Calculated properties

PtSi (space group Fm-3m) was studied in PBEsol, where its volume per atom equals 16 Å³ per atom. In the lab, PtSi (Pnma) shows a volume of 14.79 Å³/atom (diffraction). Within PBEsol, ordered Li₂MgSi₀.₅Sn₀.₅ (space group Cmm2) (uniaxial strain ε = +2% along [001]) is found to have a volume per atom of 17 Å³ per atom. NbWS₄ (space group Cm) (uniaxial strain ε = +2.4% along [001]) was studied in GFN1-xTB (tight binding), where its volume per atom equals 17 Å³ per atom. bcc potassium was studied in SevenNet-0 (machine-learned potential), where its volume per atom equals 76 Å³ per atom. Measurements on K (Im-3m) find a volume of 75.62 Å³/atom (diffraction). Within PBEsol, Sc2O3 (space group R-3c) (at 15 GPa) is found to have a volume per atom of 11 Å³ per atom. As measured, Sc2O3 (Ia-3) at ambient pressure has a volume of 11.92 Å³/atom (diffraction). cesium dihydrogen phosphate (space group P2₁/m) (under biaxial strain of -1.5% in the (001) plane) was studied in PET-MAD-S 1.6 (machine-learned potential), where its volume per atom equals 14 Å³ per atom. In the lab, unstrained CsH2PO4 (P21/m) shows a volume of 14.67 Å³/atom (diffraction). WTa (space group P2₁/m) was studied in PBEsol, where its volume per atom equals 17 Å³ per atom. Within r2SCAN, NbMoCSi (space group Pmm2) is found to have a volume per atom of 13 Å³ per atom. Within SevenNet-0+D3(BJ) (machine-learned potential), Mg₂HfSiO₆ (space group R3) is found to have a volume per atom of 10 Å³ per atom. Within EAM (force field), Fe₇Co₅Ni₂ (space group P2/m) (under biaxial strain of +1% in the (001) plane) is found to have a volume per atom of 11 Å³ per atom. Within PET-MAD-S 1.6 (machine-learned potential), Ag2Tl2AsCl (space group Pmn21) (-1% uniaxial strain along [001]) is found to have a volume per atom of 28 Å³ per atom. Within MACE-MPA-0 (machine-learned potential), WCrGe2Si2 (space group Amm2) (-2% biaxial strain in the (100) plane) is found to have a volume per atom of 13 Å³ per atom. Within PET-OMat-S (machine-learned potential), InAg₃O₂ (space group Cmme) (4 GPa) (remark: doubtful: it relaxed to a cell whose proportions differ from the given one's by over 8%) is found to have a volume per atom of 18 Å³ per atom. Within PBE, In₂Ga₅As₇ (space group R3m) (under biaxial strain of +2% in the (0001) plane) is found to have a volume per atom of 26 Å³ per atom. Within SevenNet-0 (machine-learned potential), BaPbSn₂O₆ (space group P4/mmm) (uniaxial strain ε = -0.5% along [001]) is found to have a volume per atom of 14 Å³ per atom. Within PBE+D3(BJ), ordered In₀.₅Ga₀.₅S₀.₅Se₀.₅ (space group P3m1) is found to have a volume per atom of 25 Å³ per atom. Within PBEsol, ordered GaAs₀.₆Sb₀.₄ (space group Cm) (under biaxial strain of -1.2% in the (001) plane) is found to have a volume per atom of 25 Å³ per atom. Ru₅Rh (space group Pmm2) (uniaxial strain ε = +4.5% along [100]) was studied in PBE, where its volume per atom equals 14 Å³ per atom. RhCoAl₂ (space group P4/mmm) was studied in r2SCAN, where its volume per atom equals 12 Å³ per atom. LiCuS (space group F-43m) was studied in PBE, where its volume per atom equals 14 Å³ per atom. LiScF4 (space group R-3m) was studied in PET-OMat-S (machine-learned potential), where its volume per atom equals 12 Å³ per atom. Within PBEsol, HfZr₂NbSi₄ (space group Pmm2) is found to have a volume per atom of 17 Å³ per atom. TaTiN (space group P4/nmm) was studied in PBE, where its volume per atom equals 13 Å³ per atom. Within LDA, NaLiCu2Se2 (space group P4mm) is found to have a volume per atom of 16 Å³ per atom.